* hexagonal diamond (carbon): GFN1-xTB (tight binding) Debye temperature ΘD from the average sound velocity 2206 K; vs experiment: C (Fd-3m): Debye temperature = 2230 K (compiled low-temperature limit)
* Ta7WC6Si2 (Cm), -1.6% uniaxial strain along [001]: MACE-MPA-0 (machine-learned potential) ΔE vs. the undeformed cell 2.340 meV atom⁻¹, axial stress under uniaxial loading (tensile positive) -3.553 GPa
* FeCoPtNi (Pmmm), -2% [010] uniaxial strain: PBE N(E) within ~0.2 eV of EF 0.672 states/eV per atom, near-EF spin polarization -38.80 %, largest atomic spin magnetic moment 2.877 μB
* cubic perovskite strontium stannate: r2SCAN theoretical density 6.278 g cm⁻³, average nearest-neighbor distance ⟨dNN⟩ 2.202 Å, lattice parameter a 4.067 Å, ⟨d⟩ from the Sn site to its 6 NNs 2.033 Å; vs experiment: SrSnO3 (perovskite, Pnma): density = 6.434 g/cm³ (from unit-cell volume)
* Sn3GeSe8 (P2/m), -1% uniaxial strain along [100]: PBE+D3(BJ) longest Ge bond length in the first coordination shell 2.632 Å, mean strain normal to the load axis 0.324 %
* CrMoO6, two-dimensional structure, under an in-plane biaxial strain of -1%: rSCAN electron effective mass m* 1.01 m_e
* Fe3Sn (Fm-3m): PBEsol (remark: without LO-TO splitting) highest phonon wavenumber at q = 0 (without LO–TO splitting) 256 cm-1
* CeIr5 (P6/mmm), 10 GPa: r2SCAN lattice parameter a 5.190 Å, c-axis length 4.298 Å, theoretical density 18.23 g cm⁻³, average nearest-neighbor distance ⟨dNN⟩ 2.670 Å, minimum first-shell distance around Ir 2.595 Å, longest Ir bond length in the first coordination shell 2.620 Å; vs experiment: CeIr5 (P6/mmm) at ambient pressure: a = 5.282, c = 4.328 Å (diffraction)
* MgSiN2 (magnesium silicon nitride) (P3m1): PET-MAD-S 1.6 (machine-learned potential) ΔEf -1.03 eV per atom
* ZrHfSi2 (Pmmn): PBEsol lattice parameter a 3.874 Å, unit-cell edge length b 7.544 Å, c-axis length 4.774 Å, theoretical density 7.758 g cm⁻³, average nearest-neighbor distance ⟨dNN⟩ 2.706 Å
* rutile ruthenium dioxide, -1% [001] uniaxial strain: PET-MAD-S 1.6 (machine-learned potential) lowest zone-centre optic mode frequency (negative when imaginary) 165.6 cm-1
* ScAlN2 (P4/mmm): PBE ΔEf -1.37 eV per atom
* HfZrSi3Ge (Cm): PET-OMat-S (machine-learned potential) bulk modulus 117 GPa
* LaYAl2O6 (R32), +2% [0001] uniaxial strain: r2SCAN volume 10.7 Å³/atom
* NiSi2 (nickel disilicide) (Fm-3m), -1.5% [110] uniaxial strain: GFN1-xTB (tight binding) (remark: without LO-TO splitting) highest phonon wavenumber at q = 0 (without LO–TO splitting) 216 cm-1
* SiO2 (silica) (Ima2), biaxial ε∥ = -3.6%, (001) plane: PET-MAD-S 1.6+D3(BJ) (machine-learned potential) volume 16.3 Å³/atom; vs experiment: unstrained SiO2 (P3221): volume = 12.55 Å³/atom (diffraction)
* Na3SbAs2Cl2 (Fmm2), 3 GPa: WC N(E) within ~0.2 eV of EF 0.359 states/eV per atom
* TlAlPAs (P3m1), same cell size and shape as InAlPAs: PBEsol (remark: without LO-TO splitting) highest phonon wavenumber at q = 0 (without LO–TO splitting) 391 cm-1
* H2CdTiO4 (Pm): PBEsol volume 9.4 Å³/atom
* WMoN2 (Pmm2), +2% uniaxial strain along [100]: r2SCAN volume 10.3 Å³/atom
* zinc-blende SnGe: PBEsol (remark: doubtful) N(E) within ~0.2 eV of EF 0.045 states/eV per atom
* hexagonal Ni2In (P63/mmc): PBEsol ΔEf -0.05 eV per atom
* NbNO (I41md): PBE lowest zone-centre optic mode frequency (negative when imaginary) 72.39 cm-1, ⟨ε∞⟩ 8.815, directionally averaged long-wavelength refractive index 2.969
* Zn2CdWO6 (Imm2): LAK electron effective mass m* 0.44 m_e
* Pb2FeCoO6 (Fm-3m), at 12 GPa: LDA magnetic moment per atom 0.39 μ_B/atom
* InGaS2, sheet, on the lattice of InGaSe2: PBE electron effective mass m* 0.21 m_e
* Nb4TaN5 (P-6m2), -1% uniaxial strain along [0001]: PET-OMAD-S (machine-learned potential) volume 10.6 Å³/atom
* Pb3HfZr2Se9 (P3m1): LDA (remark: doubtful: it includes the strain energy of another functional's geometry) ΔEf -0.82 eV per atom
* MnRh (Pm-3m): PBE (remark: doubtful) N(E) within ~0.2 eV of EF 0.841 states/eV per atom, ⟨vF⟩ 3.438 10⁵ m/s
* Al2InN3 (P-3m1): PBE lattice parameter a 3.027 Å, c-axis length 7.519 Å, theoretical density 5.867 g cm⁻³, average nearest-neighbor distance ⟨dNN⟩ 2.112 Å, minimum first-shell distance around Al 2.070 Å, longest Al bond length in the first coordination shell 2.102 Å
* CsPbCl3 (cesium lead chloride) (I4/mcm): PBE+D3 energy relative to the Pm-3m phase -1.88 meV atom⁻¹
* RbCl (Pm-3m), +0.5% biaxial strain in the (110) plane: PBE electron effective mass m* 0.37 m_e; vs experiment: unstrained RbCl (Fm-3m): electron mass = 1.03 m_e (polaron mass, cyclotron resonance)